Formula, Space group, experiment, Theory, Lowest optical phonon at the zone centre (negative if imaginary) [cm⁻¹], Mean electronic relative permittivity, Long-wavelength refractive index (mean over directions), Birefringence (extraordinary less ordinary index)
ThO₂, "P4₂/mnm, No. 136", "ThO2 (Fm-3m): electronic permittivity 4.7 (295 K, infrared ellipsometry), refractive index 2.17 (at 589 nm)", r2SCAN meta-GGA, 67.03, 4.012, 2.003, 0.112